First-principles data

According to r2SCAN+rVV10 shifted to the HSE06 gap, EuInCl3 [Cmcm] has a refractive index along the a axis at 589 nm of 2.03, a refractive index at 589 nm for light polarized along b of 1.98 and an index of refraction along c at a wavelength of 589 nm of 1.96.
At the r2SCAN+U level, BaNiReO6 [C2] shows a local magnetic moment on Ni of 0.99 μ_B.
At the DFT-HSE06 level, LiCuCoF6 [P42nm] shows a calculated band gap of 2.92 eV.
According to r2SCAN+U, RbU(SO4)2 [P63/mmc, no. 194] has a cell volume per atom of 14.4 Å^3/atom. In the lab, it shows a volume of 14.59 Å³/atom (296 K, diffraction).
According to r2SCAN+rVV10, Pb2Bi2Se5 [P-3m1] has an average electron effective mass of 0.21 mₑ.
According to DFT-r2SCAN, Y5Rh2Sn [I4/mcm, no. 140] has a calculated E_gap with SO coupling of 0.00 eV.
According to DFT-r2SCAN, Y6Mg23Ru [Fm-3m, no. 225] has a plasma frequency of 2.32 eV, a root mean square (RMS) electron velocity on the Fermi surface of 2.61 ×10⁵ m/s and a ρ0 × λ of 26.5 ×10⁻¹⁶ Ω m².
At the DFT-r2SCAN level, Hf4AgAu [P4/mmm, no. 123] shows a wavelength of the reflectance dip of 580 nm and a reflectance at the local minimum of the reflection spectrum of 48 %.
According to DFT-r2SCAN, CoNiP [P4/nmm, no. 129] has an interband ε2 at 3 eV of 13 and an interband ε2 at 5 eV of 8.5.
According to DFT-HSE06, Tl4Nd3TmS8 [R-3m, no. 166] (remark: 4f levels left out) has a calculated E_gap with SO coupling of 2.01 eV.
At the r2SCAN+U+rVV10 level, C5H12MnN2O9 [P-1, no. 2] shows an effective density of states in the valence band at 300 K of 1.4e+21 cm^-3, a spacing between the uppermost valence band and the next one of like spin of 0.02 eV and an absolute energy difference between the majority- and minority-spin VBMs of 0.02 eV.
According to r2SCAN+rVV10, SrZrCl6 [R-3] has a calculated smallest direct band-gap energy Eg,dir of 4.09 eV.